{"compound": "Co3PdSi8", "space_group": "Pmmm", "method": "GGA-PBEsol", "volume [Å³ per atom]": 13.2}
{"compound": "hafnium zirconium nitride Hf3Zr2N5", "space_group": "R-3m", "system": "uniaxial strain ∥ [010]: -3%", "method": "GGA-PBE", "volume [Å³ per atom]": 11.7}
{"compound": "InAl2N3", "space_group": "P3m1", "system": "-3% biaxial strain in the (0001) plane", "method": "PET-OMat-S (machine-learned potential)", "volume [Å³ per atom]": 11.8}
{"compound": "cubic zinc sulfide", "system": "(110) biaxial strain, ε = -1.5%", "experimental value": "unstrained ZnS (F-43m): volume 20.51 Å³/atom (diffraction)", "method": "PBEsol+D3(BJ)", "volume [Å³ per atom]": 18.8}
{"compound": "magnesium metavanadate", "space_group": "C2/m", "system": "under 2 GPa", "experimental value": "MgV2O6 (C2/m) at ambient pressure: volume 11.28 Å³/atom (diffraction)", "method": "vdW-DF", "volume [Å³ per atom]": 11.9}
{"compound": "intermetallic TaNbMo3", "space_group": "Cm", "system": "uniaxial strain ∥ [010]: +2%", "method": "GGA-PBEsol", "volume [Å³ per atom]": 16.3}
{"compound": "CeMo2CSi2", "space_group": "P4/mmm", "system": "(110) biaxial strain, ε = +1%", "method": "GGA-PBEsol", "volume [Å³ per atom]": 15.6}
{"compound": "cristobalite silica", "space_group": "P41212", "experimental value": "volume 14.11 Å³/atom (10 K, diffraction)", "method": "r²SCAN+D4", "volume [Å³ per atom]": 13.7}
{"compound": "WSTe", "space_group": "R3m", "system": "under 1 GPa", "method": "PBE+D3(BJ)", "volume [Å³ per atom]": 20.2}
{"compound": "3C-gallium phosphide", "experimental value": "volume 20.24 Å³/atom (diffraction)", "method": "SevenNet-l3i5 (machine-learned potential)", "volume [Å³ per atom]": 20.9}
{"compound": "TaMo3S6Se2", "space_group": "Pm", "system": "+1% biaxial strain in the (001) plane", "method": "GFN1-xTB (tight binding)", "volume [Å³ per atom]": 18.2}
{"compound": "Cd4Hg2SeS5", "space_group": "P3m1", "method": "GGA-PBE", "volume [Å³ per atom]": 27.2}
{"compound": "gallium tantalum carbide GaTaC2", "space_group": "P63mc", "method": "revPBE", "volume [Å³ per atom]": 14.1}
{"compound": "Na2TaOsO6", "space_group": "R-3", "method": "CHGNet 0.3.0 (machine-learned potential)", "volume [Å³ per atom]": 11.9}
{"compound": "InB2As2P", "space_group": "P3m1", "method": "GGA-PBEsol", "volume [Å³ per atom]": 16.6}
{"compound": "copper nickel iron sulfide CuNi4FeS8", "space_group": "F-43m", "system": "uniaxial strain ∥ [111]: -1%", "method": "PET-OMAD-S (machine-learned potential)", "volume [Å³ per atom]": 14.4}
{"compound": "zinc-blende SiSn", "method": "DFT-LDA", "volume [Å³ per atom]": 25.9}
{"compound": "In2NP", "space_group": "P3m1", "method": "r²SCAN", "volume [Å³ per atom]": 20.4}
{"compound": "hafnium zirconium selenide Hf3ZrSe8", "space_group": "C2/m", "system": "(100) biaxial strain, ε = -0.8%", "method": "PBE+D3(BJ)", "volume [Å³ per atom]": 23.9}
{"compound": "ScLuAl2O6", "space_group": "P-3m1", "method": "GGA-PBEsol", "volume [Å³ per atom]": 10.7}
{"compound": "cadmium magnesium gallium oxide CdMgGa4O8", "space_group": "F-43m", "method": "SevenNet-0 (machine-learned potential)", "volume [Å³ per atom]": 11.4}
{"compound": "intermetallic HfAl", "space_group": "P4/mmm", "method": "GGA-PBEsol", "volume [Å³ per atom]": 18.3}
{"compound": "thortveitite-type manganese pyrophosphate", "space_group": "C2/m", "system": "(100) biaxial strain, ε = +1%", "experimental value": "unstrained Mn2P2O7 (C2/m): volume 11.45 Å³/atom (diffraction)", "method": "DFT-LDA", "volume [Å³ per atom]": 11.2}
{"compound": "8H-SiC", "space_group": "P63mc", "system": "+1.5% biaxial strain in the (0001) plane", "experimental value": "unstrained SiC (8-layer polytype, P63mc): volume 10.34 Å³/atom (diffraction)", "method": "Tersoff (force field)", "volume [Å³ per atom]": 10.6}